Calculated properties

Within hybrid DFT (HSE06), an ultrathin sheet of tin monoxide (SnO) (under an in-plane biaxial strain of +1%) is found to have a theoretical direct band gap of 3.837 eV.
InGaAlSb3 in P3m1, #156 was studied in PET-OMat-S (machine-learned potential), where its elastic tensor component C44 equals 20.51 GPa, its VRH Poisson's ratio equals 0.274, its empirical-model Hv equals 3.403 GPa, its longitudinal wave velocity of the polycrystalline aggregate equals 3.824 km s⁻¹, its transverse sound velocity v_t of the polycrystalline aggregate equals 2.134 km s⁻¹ and its θ_D from the mean sound velocity equals 222.2 K.
Within DFT (PBEsol), HfTaFe4 in P6_3mc, #186 (biaxially strained by +1.5% in the (0001) plane) is found to have a net magnetic moment μ of 1.01 Bohr magnetons per atom.
Within DFT (r2SCAN), Ta3W3N4 in P4mm, #99 is found to have a formation energy of -0.76 eV per atom.
ordered SnS1.5Se0.5 in P3m1, #156 was studied in r2SCAN+D3(BJ), where its direction-averaged optical dielectric constant equals 7.991.
cubic perovskite KBiO3 in Pm-3m was studied in DFT (LDA), where its VRH Poisson's ratio equals 0.193, its longitudinal wave velocity of the polycrystalline aggregate equals 5.364 km s⁻¹, its transverse sound velocity v_t of the polycrystalline aggregate equals 3.307 km s⁻¹ and its θ_D from the mean sound velocity equals 442.1 K.
Zn4VN4 in P-43m, #215 (at a pressure of 10 GPa) was studied in DFT (PBEsol), where its a equals 4.613 angstrom, its density ρ equals 6.233 g/cm³, its average nearest-neighbor distance ⟨d_NN⟩ equals 1.962 angstrom, its minimum first-shell distance around Zn equals 2.037 angstrom, its maximum first-shell Zn–neighbour separation r_max equals 2.307 angstrom and its volumetric change equals -5.123 %.
magnesium zirconate (MgZrO3) in I4/mcm, #140 was studied in DFT (PBEsol), where its density ρ equals 4.395 g/cm³, its average nearest-neighbor distance ⟨d_NN⟩ equals 2.107 angstrom, its a equals 5.564 angstrom, its c lattice constant equals 7.984 angstrom and its mean Mg-site bond distance (CN = 8) equals 2.568 angstrom.
BiGaS2Te in Imm2, #44 was studied in DFT (LDA), where its electron effective mass equals 0.84 mₑ.
Within MACE-MPA-0+D3(BJ) (machine-learned potential), Rb3NbSe4 in I-42m is found to have a formation energy of -0.96 eV per atom.
Within DFT (r2SCAN), Ta5WN3 in Cm (-1% biaxial strain in the (100) plane) is found to have a density of states within about 0.2 eV of the Fermi energy of 0.409 states/eV per atom, an E_strained − E_unstrained of 4.609 meV atom⁻¹ and an average of the two in-plane principal stresses (tension taken as positive) of -5.727 GPa.
Within DFT (LDA), B2 ScPt in Pm-3m, #221 is found to have a bulk modulus B of 162 GPa.
Measurements on BaSrTi2O6 (alloy, Pm-3m) find a smallest direct gap of 3.96 eV (film, optical transmittance). BaSrTi2O6 in Pm was studied in revTPSS, where its theoretical direct band gap equals 2.681 eV.
Within HSE06@PBE, ordered AlSb0.25As0.75 in P-43m, #215 (biaxially strained by -0.75% in the (001) plane) is found to have a theoretical direct band gap of 1.313 eV.
Within MACE-MPA-0 (machine-learned potential), inverse perovskite Ba3PbO is found to have a formation energy of -1.40 eV per atom.
La2ScBiO6 in Fm-3m, #225 was studied in LAK, where its theoretical bandgap energy equals 0.46 eV.